Computed values

LiSc2O3 in I41/amd, wavelength: 633, thickness: 10 | PBEsol, from the optical spectrum | plasma energy of the free electrons 4.32 eV
Rh₉Sb₉Zr₈ in I4̄m2 | r²SCAN (remark: the magnetic order is undecided) | largest atomic moment 0.20 μB | magnetisation 0.00 T | size of the spin polarisation at Fermi level 0.0 % | lead of parallel spins over the best other order -1 meV per magnetic atom
HfSiW in P6̄2m | rev-vdW-DF2 | density 13.19 g/cm³ | energy above competing phases 101 meV/atom | states at Fermi level 1.08 per eV per atom
HfS₂ in R3̄m | HSE | calculated band gap 2.09 eV [lab value: HfS2 (1T octahedral layered, P-3m1): band gap = 1.96 eV]
K3Cu3P2 in R-3m | r²SCAN+rVV10, for its lowest face | surface energy 0.40 J/m² | ionisation energy of the face 2.02 eV
Mg₂O₄Sn in Cmmm | HSE | formation energy -2.22 eV/atom
Na2Pb2O3 in C2/m | r²SCAN | volume 21.6 Å³/atom
RbNaTeCl6 in P312 | HSE | calculated least direct gap 3.92 eV
AsF₆Hg₃ in Immm | rev-vdW-DF2 | magnetic moment 0.00 μB/atom
C₃Mo₂Sc₂ in C2/m | r²SCAN | formation energy -0.53 eV/atom
zinc-blende MgSe in F4̄3m | r²SCAN | volume 26.3 Å³/atom
Bi₂Po₂SnTe₂ in R3̄m | r²SCAN, of the electrons alone, at long wavelengths | birefringence 0.713 | refractive index 6.487
AgF₆Rb₂Sc in R3̄ | HSE | calculated least direct gap 5.56 eV
LaSn₂ in Cmmm | r²SCAN | density 7.01 g/cm³ | energy above competing phases 15 meV/atom | cohesive energy 4.20 eV/atom | states at Fermi level 0.44 per eV per atom
Nb4W in Fmmm | GGA-PBEsol | logarithmic mean energy of the phonons that couple 14.5 meV | London penetration depth without defects 34 nm | coherence length without defects 57 nm | spread of the superconducting gap over the Fermi surface 43 % | product of λ and the phonons' mean square energy 283 meV²
In₂Pd in Fm3̄m | r²SCAN | resistivity at 300 K 6.0 μΩ cm